First-principles data

r2SCAN predicts that tetragonal Zn2Ba2OSe2F2 (I4/mmm, tetragonal) has a V/N of 19.3 Å³ per atom. r2SCAN gives tetragonal aluminum phosphide (P42/mnm, tetragonal) (+3% biaxial strain in the (100) plane) (remark: without LO-TO splitting) a highest-frequency Γ mode without LO–TO splitting of 439 1/cm. r2SCAN gives rhombohedral Ag2KSbCl6 (R-3, rhombohedral) (remark: doubtful) a direction-averaged hole mass mh (harmonic mean) of 4.767 m₀. PET-OMat-S (machine-learned potential) gives trigonal ZnCu3Sc2 (P-3m1, trigonal) a heat of formation of -0.25 eV per atom. r2SCAN-L gives rhombohedral Ag3K3P2 (R-3m, rhombohedral) a V/N of 26.5 Å³ per atom. TM gives RhPd5 (P4/mmm) (-1% biaxial strain in the (100) plane) a V/N of 14.4 Å³ per atom. r2SCAN+D3(BJ) gives cubic Ag3AsSe4 (P-43m, cubic) (remark: doubtful) a DOS near EF (about ±0.2 eV) of 0.354 states/eV per atom. r2SCAN gives tetragonal AgCdBaGe2 (I-4m2, tetragonal) a DOS near EF (about ±0.2 eV) of 0.252 states/eV per atom, a Drude plasma energy ħω_p averaged over directions of 4.304 eV, a ħω_p,ab of 4.326 eV, a Drude ħω_p (c-axis component) of 4.261 eV, a ⟨ρλ⟩ (orientational average) of 21.57 10⁻¹⁶ Ω m² and a basal-plane ρλ of 21.77 10⁻¹⁶ Ω m². Measurements on InBi (P4/nmm) find a volume of 29.88 Å³/atom (diffraction). PBEsol gives wurtzite indium bismuthide a V/N of 37.9 Å³ per atom. HISS+SOC gives orthorhombic Zn2BaO3 (Immm, orthorhombic) a calculated energy gap of 4.00 eV. LDA predicts that hexagonal AgTi6Ge (P-6m2, hexagonal) (on the lattice of Ti6AgSn) (remark: doubtful: the average over energy may be far from the value at the Fermi level itself, and can even change the other way) has a DOS near EF (about ±0.2 eV) of 1.260 states/eV per atom. LDA gives tetragonal RuNb2 (P4/mmm, tetragonal) a DOS near EF (about ±0.2 eV) of 0.891 states/eV per atom. MACE-MPA-0 (machine-learned potential) gives tetragonal MnCuYGe2 (I-4m2, tetragonal) (-1.5% uniaxial strain along [110]) a V/N of 17.4 Å³ per atom. PET-OMat-S (machine-learned potential) predicts that monoclinic PbSi3C6 (Cm, monoclinic) (at 10 GPa) (remark: without LO-TO splitting) has a highest-frequency Γ mode without LO–TO splitting of 1078 1/cm. WC gives tetragonal Al2RhNb (P4/mmm, tetragonal) a calculated energy gap of 0.00 eV. PBEsol predicts that monoclinic ZnNiNa2O4 (P2/m, monoclinic) (+2.4% uniaxial strain along [100], other dimensions held) has a DOS near EF (about ±0.2 eV) of 0.351 states/eV per atom, an E(ε) − E(0) of 3.719 meV/atom and a longitudinal stress in uniaxial tension (+) or compression (−) of 4.885 GPa.